MoF5 (C2/m): calculated and measured properties

Volume. Measurements give 14.65 Å³/atom (diffraction). Calculations give 14.16 Å³/atom with SCAN, 13.93 Å³/atom with rev-vdW-DF2, 15.92 Å³/atom with BEEF-vdW, 12.75 Å³/atom with DFT-LDA, 13.36 Å³/atom with LAK, 13.91 Å³/atom with r2SCAN+D4, 14.58 Å³/atom with r2SCAN+U, 14.9 Å³/atom with vdW-DF2, 14.59 Å³/atom with r²SCAN, 14.29 Å³/atom with optB86b-vdW, 13.32 Å³/atom with r2SCAN+rVV10, 14.53 Å³/atom with r2SCAN-L, 13.34 Å³/atom with r2SCAN+U+rVV10 and 15.65 Å³/atom with vdW-DF-cx.

Density. In the lab it is 3.5 g/cm³. Calculations give 3.62 g/cm³ with r2SCAN+U, 3.96 g/cm³ with r2SCAN+U+rVV10 and 3.794 g/cm³ with rev-vdW-DF2.

Highest zone-center phonon (calculated without LO-TO splitting). Measurements give 762 cm⁻¹ (powder, 298 K, infrared spectroscopy). Calculations give 757 cm⁻¹ with r2SCAN+U+rVV10.

Formation energy. Experiment gives -1387.4 kJ/mol, or -2.3966 eV/atom (formation enthalpy, monoclinic, 298 K), -1387 kJ/mol, or -2.396 eV/atom (formation enthalpy, alkaline hydrolysis calorimetry) and -1385 kJ/mol, or -2.392 eV/atom (formation enthalpy). Calculations give -2.457 eV/atom with OFR2, -2.567 eV/atom with BEEF-vdW, -2.662 eV/atom with PET-OMATPES (a learned potential that was trained on r2SCAN), at its own relaxed structure and not DFT's, -2.807 eV/atom with LAK, -2.554 eV/atom with optB86b-vdW, -2.586 eV/atom with rVV10, -2.694 eV/atom with SCAN, -2.691 eV/atom with r2SCAN+D4, -2.429 eV/atom with MS2, -2.684 eV/atom with r²SCAN, -2.64 eV/atom with DFT-LDA, -2.616 eV/atom with r2SCAN+U+rVV10, -2.567 eV/atom with BEEF-vdW, with its ensemble's spread and -2.704 eV/atom with r2SCANh.